r2SCAN meta-GGA gives RhCuZn4 in C2/m a mean distance from the Rh site to its 12 nearest neighbours of 2.651 Å.
DFT (PBEsol) predicts that Ag2AuCu5 in Amm2 (remark: doubtful: two programs disagree under PBEsol) has a refractive index at 193 nm of 1.223.
DFT-LDA predicts that NiSe2 in P-3m1 (remark: doubtful: it includes the strain energy of another functional's geometry) has an energy relative to the pyrite structure of -11.71 meV/atom.
r2SCAN meta-GGA gives PtZnPb2O6 in R3 (R3 order with 40% unlike pairs) (remark: doubtful: it includes the strain energy of another functional's geometry) an energy relative to the R3 order with 68% unlike pairs of -18.26 meV/atom.
PET-OMAD-S (machine-learned potential) predicts that Al3Sb2Se in Immm (remark: without LO-TO splitting) has a top optical phonon of 241 cm-1.
DFT-LDA gives MnS2 in P63mc (spins parallel) a largest spin moment on one atom of 2.198 μB. As measured, MnS2 (pyrite, Pa-3) has an ordered moment of 5 μB (for Mn).
PET-MAD-S 1.6 (machine-learned potential) predicts that InBr in Pm-3m has a volume of 31.5 Å³/atom. In the lab, InBr (Cmcm) shows a volume of 32.67 Å³/atom (diffraction).
revTPSS predicts that Ga5N2P2Sb in I-4m2 (remark: doubtful) has a density of states within about 0.2 eV of the Fermi level of 0.117 states/eV per atom.
mBEEF predicts that GdSc2ZnN in P4/mmm has a net moment of 1.52 μB/atom.
DFT-LDA predicts that ZrMoS2Te2 in P-6m2 has a volume of 22.3 Å³/atom.
r2SCAN+D3(BJ) gives WSSe in Pm (+1.5% strain applied along the [001] axis) a hole mass (harmonic mean over directions) of 0.780 m_e.
r2SCAN+D3(BJ) predicts that C4H3Cl2NS in P2_1/c (at 6 GPa) has a hole mass (harmonic mean over directions) of 1.591 m_e.
HSE06 hybrid DFT gives AlRuNi2C in P4/mmm a volume of 11.1 Å³/atom.
SevenNet-l3i5+D3(BJ) (machine-learned potential) gives Sr3Bi2Se4Te2 in R-3m (constrained to the Sr3Bi2S4Te2 lattice) an elastic constant C44 of 38.37 GPa and a Poisson's ratio (Hill average) of 0.339.
v2-sregTM predicts that YZrSbO6 in P-31m (remark: doubtful) has a hole mass (harmonic mean over directions) of 2.429 m_e.
r2SCAN+D3(BJ) gives SrHOBr in P6_3mc a hole mass (harmonic mean over directions) of 1.373 m_e.
DFT-LDA gives BaAlBr6 in Fm-3m an energy of formation of -1.46 eV/atom.
MS1 predicts that Mg3CdHf4Ni6 in Pm (remark: doubtful: the average over energy may be far from the value at the Fermi level itself, and can even change the other way) has a density of states within about 0.4 eV of the Fermi level of 0.651 states/eV per atom.
DFT (PBEsol) predicts that NbMnNi2 in I4/mmm (spins parallel) has a lattice constant a of 3.604 Å, a lattice constant c of 7.513 Å, a density of 9.027 g/cm³ and a mean distance to the nearest neighbour of 2.548 Å.
r2SCAN meta-GGA predicts that CsCl-type MnRh has a density of states within about 0.2 eV of the Fermi level of 0.873 states/eV per atom, a mean Fermi velocity of 3.995 10⁵ m/s, a spin polarisation near the Fermi level of 54.90 % and a largest spin moment on one atom of 3.785 μB. In experiments on MnRh (tetragonal CuAu (L1_0) type, P4/mmm), the ordered moment is 2.3 μB (for Mn, 77 K, neutron diffraction).
M11-L gives orthorhombic iron tetraboride ((001)-plane biaxial strain: -1.5%) a computed band gap of 0.00 eV. Experimentally, unstrained FeB4 (Pnnm) has a band gap of 0 eV (a metal, no gap).
SevenNet-l3i5 (machine-learned potential) gives Fe4CoTl5 in P4/mmm a shear modulus (Hill average) of 16.63 GPa, a Young's modulus (Hill average) of 47.68 GPa, an elastic constant C11 of 124.1 GPa, an elastic constant C12 of 115.2 GPa, an elastic constant C13 of 118.9 GPa and an elastic constant C33 of 130.7 GPa.
HSE06 hybrid DFT gives Hf3ScP2 in P-4m2 (remark: doubtful: it includes the strain energy of another functional's geometry) an energy of formation of -0.94 eV/atom.
DFT (PBEsol) predicts that Mg4Ag4Bi3Sb in I4mm has a density of states within about 0.4 eV of the Fermi level of 0.221 states/eV per atom, a shear modulus (Hill average) of 10.39 GPa, a Young's modulus (Hill average) of 29.36 GPa, an elastic constant C11 of 63.03 GPa, an elastic constant C12 of 50.39 GPa and an elastic constant C13 of 50.32 GPa.
Stillinger-Weber (force field) predicts that Cd3S2Se in P-4m2 has a volume of 25.8 Å³/atom.
r2SCAN+rVV10 predicts that C18H4F4N4S4 in P-1 (at 1 GPa) has a volume of 11.1 Å³/atom. Experiment gives C18H4F4N4S4 (P-1) at ambient pressure a volume of 12.15 Å³/atom (93 K, diffraction).
DFT (PBEsol) predicts that Ca3V2O8 in C2/m has an energy of formation of -2.92 eV/atom. Measurements on Ca3V2O8 (R3c) find a formation enthalpy of -3782.5 kJ/mol (298 K).
SevenNet-0+D3(BJ) (machine-learned potential) predicts that C10Br8N2 in P21/c has a lowest optical phonon at the zone centre (negative if imaginary) of 12.29 cm⁻¹.
r2SCAN meta-GGA predicts that Mn2Fe3AlS8 in R-3m has an energy of formation of -0.82 eV/atom.
HISS gives ReFeCoGe in F-43m a net moment of 1.00 μB/atom.
HSE06 hybrid DFT predicts that Rb2GeBr2I2 in I4/mmm has a computed smallest direct gap of 1.754 eV and a hole mass (harmonic mean over directions) of 0.199 m_e.
DFT (PBEsol) predicts that EuGe2-type barium disilicide has a density of states within about 0.2 eV of the Fermi level of 0.364 states/eV per atom and a mean Fermi velocity of 5.987 10⁵ m/s.